According to r2SCAN+D3(BJ), a neutral silicon monovacancy in O7ScSi2Y [C2] (33-atom supercell) has a total magnetic moment per cell of 4 μ_B and a largest on-site spin moment of 1.016 μ_B.

At the optB88-vdW level, a neutral Ga-on-In antisite (site 1 of 3) in InGaP2 [Pm] (24-atom cell, from the pure elements) (remark: doubtful: it includes the strain energy of another functional's geometry) shows a formation enthalpy of -0.61 eV.

According to DFT (LDA), an ultrathin sheet of ScCl3 (scandium chloride) [R-3] (2-layer slab) has an E_vac − E_CBM of 4.55 eV.

At the DFT-r2SCAN level, the (11-20) facet of CuCrSe2 (copper chromium selenide) [R3m] (7.3 Å thick film) shows a work function Φ of 4.89 eV.

According to LDA (VWN), a neutral interstitial hydrogen atom in MoSSe [P-3m1] (+3.6% biaxial epitaxial strain on (0001) (ordered-phase indexing), 24-atom simulation cell) has a calculated maximum gap around the Fermi energy of 0.239 eV and a calculated gap between the highest occupied and lowest unoccupied levels of 0.000 eV. As measured, MoSSe (Janus 1H monolayer, P3m1) has an optical gap of 1.75 eV (monolayer, 77 K, photoluminescence).

According to AM05, the (010) facet of CrFeTe2 (chromium iron telluride) [Imm2] (11.4 Å thick film) has a magnetic moment of 1.69 μB per atom.

According to DFT-r2SCAN, ordered In1.5Al0.5O3 [R3] has an electron band mass of 0.24 mₑ.

At the r2SCAN+rVV10 level, Bi2Te3 (bismuth telluride) [R-3m] shows a calculated minimum direct band gap of 0.678 eV. When it is measured, the smallest direct gap is 0.18 eV.

At the DFT-PBE level, SrAg2Si2 [I4/mmm] shows a length of lattice vector a of 4.418 Å, a cell parameter along the c axis of 10.52 Å, a density of 5.816 g/cm3, an average nearest-neighbour interatomic distance of 2.663 Å and a smallest interatomic separation of 2.342 Å. Experiment gives it a = 4.383, c = 10.464 Å (X-ray powder diffraction) and a density of 5.94 g/cm³ (ThCr2Si2 type, X-ray density, X-ray diffraction).

According to DFT-PBE, intermetallic Mn2FeSn(100) surface [Ama2] (4.3 Å thick film) has a magnetic moment of 2.33 μB per atom.

According to PBEsol+D3(BJ), S substituting for Cl in matlockite-type SrFCl [P4/nmm] (1 in 8) has a total magnetic moment per cell of 1 μ_B and a largest on-site spin moment of 0.705 μ_B.

According to DFT-PBEsol, a neutral tungsten-on-niobium antisite in Nb3WC4 (niobium tungsten carbide) [Pm-3m] (32-atom supercell) has a density of states within about 0.4 eV of the Fermi energy of 0.407 states/eV per atom.

At the r2SCAN+D3(BJ) level, tantalum on the zirconium site (site 1 of 2) in HfS2Se2Te2Zr2 [C2] (1/6 substitution) shows a length of lattice vector a of 6.525 Å, a length of lattice vector b of 11.27 Å, a cell parameter along the c axis of 6.519 Å, a mean dopant–neighbour distance over the 6 closest atoms of 2.632 Å and a ΔV_atom/V_atom of -1.998 %.

According to DFT-r2SCAN, the (11-20) facet of In2S3 (indium sulfide) [R-3] (6.5 Å thick film) has an ionization energy of 6.55 eV.

At the PBE+D3(BJ) level, an ultrathin sheet of 1T-HfS2 (number of layers: 1) shows an E_vac − E_CBM of 5.12 eV.

According to DFT-PBE, ordered CuIn0.5Al0.5Se2(11-20) surface [P-3m1] (9.9 Å thick film) has a surface energy γ of 0.17 J/m^2.